Simulation summary

compound & space group & case & functional & remark & result & expt. \\
\hline
ordered Ba$_{0.5}$Sr$_{0.5}$TiO$_{3}$ & Fm-3m & - & optB88-vdW & - & computed band gap 1.7 eV & Ba0.5Sr0.5TiO3 (alloy, Pm-3m): optical gap 3.05 eV (film, spin-coated at 5500 rpm on Si, annealed at 850 C, Tauc plot from reflectance) \\
Ag2Li2Cl3Br & Pmm2 & - & DFT (PBE) & - & density 4.149 g/cm³; mean distance to the nearest neighbour 2.663 Å; lattice constant a 3.861 Å; lattice constant b 5.495 Å; lattice constant c 7.844 Å; mean distance from the Li site to its 6 nearest neighbours 2.696 Å & - \\
MoSSe & - & ultrathin sheet, -3% biaxial strain in its plane & r2SCAN meta-GGA & - & lowest optical phonon at the zone centre (negative if imaginary) 140.5 cm⁻¹ & - \\
α-PbO & P4/nmm & -1.5% biaxial strain in the (001) plane, other dimensions held & r²SCAN+D3(BJ) & - & computed smallest direct gap 2.540 eV & unstrained PbO (P4/nmm): smallest direct gap 2.84 eV (300 K, optical absorption) \\
V$_{2}$Sn$_{3}$S$_{8}$Se$_{2}$ & P3m1 & -3% biaxial strain in the (0001) plane & PBE+D3(BJ) & - & volume 20 Å³/atom & - \\
Hf$_{3}$Ge$_{3}$N$_{8}$ & R3 & - & PET-OMat-S (machine-learned potential) & - & formation energy -0.7 eV/atom & - \\
ordered Sn$_{0.5}$Ge$_{0.5}$Sb$_{2}$Te$_{4}$ & - & ultrathin sheet, +4% biaxial strain in its plane & DFT-LDA & doubtful: the gap is so narrow that the bands may be inverted & hole mass (harmonic mean over directions) 0.439 m_e & - \\
tungsten(VI) dioxydibromide & Pmma & +1% uniaxial strain along [100] & rev-vdW-DF2 & doubtful & electron effective mass 0.36 m_e & - \\
RhTe2 & Pnnm & - & DFT (PBEsol) & - & longest distance from Te to its first shell of neighbours 2.963 Å & - \\
ordered AlP$_{0.75}$As$_{0.25}$ & I-42m & - & DFT (PBEsol) & - & elastic constant C13 63.30 GPa; elastic constant C33 122.5 GPa; elastic constant C44 57.45 GPa; Poisson's ratio (Hill average) 0.275; Vickers hardness (empirical estimate) 6.657 GPa; longitudinal speed of sound in a polycrystal 7.222 km/s & - \\
Sn2CGe & P3m1 & - & DFT (PBE) & - & volume 23 Å³/atom & - \\
Hf$_{2}$Nb$_{2}$CrN$_{5}$ & I4/mmm & +2.4% biaxial strain in the (001) plane & DFT (PBEsol) & - & density of states within about 0.2 eV of the Fermi level 0.423 states/eV per atom; spin polarisation near the Fermi level 0.57 %; largest spin moment on one atom 2.524 μB; energy relative to the unstrained cell 21.40 meV/atom; mean in-plane stress, positive in tension 13.04 GPa & - \\
HfMoS$_{4}$ & - & ultrathin sheet, +1.5% biaxial strain in its plane & MACE-MPA-0 (machine-learned potential) & - & energy relative to the unstrained cell 5.609 meV/atom; mean in-plane stress, positive in tension 1.799 N/m & - \\
Li$_{4}$CoF$_{7}$ & F-43m & - & PET-OMat-S (machine-learned potential) & - & lowest optical phonon at the zone centre (negative if imaginary) 73.59 cm⁻¹ & - \\
Pb2SnHgTe4 & P4/mmm & +1.5% biaxial strain in the (110) plane & DFT (PBEsol) & - & lattice constant a 4.464 Å; lattice constant c 12.90 Å; density 8.039 g/cm³; mean distance to the nearest neighbour 3.128 Å; shortest distance from Hg to its first shell of neighbours 3.127 Å; longest distance from Hg to its first shell of neighbours 3.285 Å & - \\
B2 ZrRu & Pm-3m & - & MS2 & - & volume 17 Å³/atom & volume 17.21 Å³/atom (diffraction) \\
high quartz (silicon(IV) oxide) & - & +3% uniaxial strain along [1-100] & r2SCAN meta-GGA & - & mean transverse strain -0.980 % & - \\
MnFePdNi & Pmmm & - & PET-OMat-S (machine-learned potential) & - & lowest optical phonon at the zone centre (negative if imaginary) 135.5 cm⁻¹ & - \\
P & - & sheet & PBE+D3 & - & electron affinity 4.3 eV & - \\
LaScSi & I4/mmm & - & PET-OMAD-S (machine-learned potential) & - & formation energy -0.6 eV/atom & - \\
InGaAlN$_{3}$ & P3m1 & at 6 GPa & HSE06@PBE & - & computed smallest direct gap 2.018 eV & - \\
ordered Cd$_{0.25}$Zn$_{0.75}$Ni$_{2}$O$_{4}$ & P-4m2 & - & r2SCAN meta-GGA & - & magnetic moment 0.3 μB/atom & - \\
orthorhombic ZnSiN2 & Pna21 & - & mBJ & - & computed smallest direct gap 4.586 eV & - \\
LaMnZn2 & P4/mmm & spins alternating (001) planes & PW91 & - & density of states within about 0.4 eV of the Fermi level 0.787 states/eV per atom; largest spin moment on one atom 3.402 μB & - \\